## ordered Ga$_{0.5}$Al$_{0.5}$Sb (Pca2$_{1}$, No. 29)
GGA-PBEsol results
calculated band gap: 0.0 eV

## Sc$_{2}$Te$_{3}$ (Immm, No. 71)
r²SCAN results
calculated band gap: 0.4 eV

## Y$_{2}$ScIrGa$_{3}$SnGe (Pm, No. 6)
r²SCAN results
calculated band gap: 0.0 eV

## SrTe (P6$_{3}$/mmc, No. 194)
N12 results
calculated band gap: 1.7 eV
expt.: SrTe (Fm-3m): smallest direct gap 3.6 eV (optical spectroscopy)

## Sc$_{2}$RhZn(110) (Fm$\bar{3}$m, No. 225), t$_{film}$ = 4.6 Å
HSE results
calculated band gap: 0.0 eV

## PbVO$_{3}$Cl (Pnma, No. 62)
r²SCAN results
calculated band gap: 2.4 eV
expt.: band gap 2.25 eV (powder, diffuse reflectance)

## ordered Ga$_{0.5}$Al$_{0.5}$Te$_{0.125}$Se$_{0.375}$S$_{0.5}$ (P3m1, No. 156)
HSE06+D3 results
calculated band gap: 2.2 eV

## Sr$_{2}$NbO$_{4}$(100) (I4/mmm, No. 139), t$_{film}$ = 10.0 Å
HSE results
calculated band gap: 0.0 eV

## Ti$_{5}$Ru$_{4}$Ga(110) (P4/mmm, No. 123), t$_{film}$ = 4.3 Å
r²SCAN results
calculated band gap: 0.0 eV

## BaOsF$_{6}$(11$\bar{2}$0) (R$\bar{3}$, No. 148), t$_{film}$ = 7.5 Å
HSE results
calculated band gap: 2.3 eV

## NbW$_{2}$MoS$_{8}$ (Pm, No. 6), two-dimensional structure, 1L nanosheet
HSE06+D3(BJ) results
calculated band gap: 0.0 eV

## CaMgCu(100) (P4/nmm, No. 129), t$_{film}$ = 8.5 Å
GGA-PBEsol results
calculated band gap: 0.0 eV